Simulation summary

Au2Ag8Zn, (001) film, about 12 Å thick (on the ordered crystal's own axes), with Cu for the outermost Ag
functional: HSE06
calculated band gap: 0.00 eV

orthorhombic CaNbIr2Al in F222, no. 22
functional: LDA
density of states within about 0.4 eV of the Fermi level: 0.733 states/eV per atom

rhombohedral CsRbAuCl (11-20) surface in R3m, no. 160, 9.6 Å film
functional: r2SCAN
surface energy: 0.21 J/m2

triclinic In7GaSe6S2 in P1, no. 1, neutral gallium on the indium site (site 6 of 7), 32-atom cell
functional: HSE06+D3(BJ)
calculated widest gap near the Fermi level: 1.226 eV
calculated gap between filled and empty levels: 1.226 eV

orthorhombic Ta5Rh (010) surface in Cmmm, no. 65, 20.3 Å film
functional: PBEsol
surface energy: 3.02 J/m2

tetragonal Ti3InAl2 (101) surface in P4/mmm, no. 123, 8.4 Å film
functional: vdW-DF3-opt1
work function: 4.03 eV

cubic Ti2MoCu (110) surface in Fm-3m, no. 225, 8.7 Å film
functional: TM
work function: 4.48 eV

calcite-type iron borate in R-3c, no. 167, neutral oxygen self-interstitial, 40-atom cell, from the pure elements
functional: r2SCAN+rVV10
remark: doubtful: it includes the strain energy of another functional's geometry
formation energy: 3.07 eV

K2NiF4-type strontium orthotitanate
functional: HSE06
lattice constant a: 3.882 Å
lattice constant c: 12.54 Å
density: 5.044 g/cm³
mean distance to the nearest neighbour: 2.103 Å
shortest distance between two atoms: 1.941 Å
experiment: a = 3.884, c = 12.589 Å (295 K, powder XRD), density 4.7 g/cm³

cubic ZnTe (zinc telluride) in F-43m, no. 216, tin incorporated on the zinc sublattice, 1 in 16
functional: HSE06
substitution energy: 1.97 eV

monoclinic CoPdAs6 in C2/m, no. 12, phosphorus incorporated on the arsenic sublattice (site 3 of 4), 1 in 24
functional: OFR2
remark: doubtful: it includes the strain energy of another functional's geometry
substitution energy: -0.03 eV

FeRhSe2 in P-4m2
functional: rVV10
formation energy: -0.18 eV/atom

trigonal Hf6GeAs2 in P31m, no. 157, neutral germanium on the arsenic site, 27-atom cell
functional: HSE06
density of states within about 0.4 eV of the Fermi level: 0.241 states/eV per atom

rhombohedral Y4TeSe2 in R-3m, no. 166, neutral vacancy on the yttrium sublattice (6-fold site), 28-atom cell
functional: r2SCAN
density of states within about 0.4 eV of the Fermi level: 0.609 states/eV per atom

Cd3Zn3Se5Te in P3m1, Cl substituting for Se (site 2 of 5), 1 in 15
functional: MACE-MPA-0+D3(BJ) (machine-learned potential)
remark: doubtful
substitution energy: 0.13 eV

monoclinic K2NaGa3Te6 in C2/m, no. 12
functional: WC
remark: doubtful: the cell and its end members may not have kept one structure
energy of mixing from NaGaTe2 and KGaTe2 in the R-3m structure: 4.746 meV/atom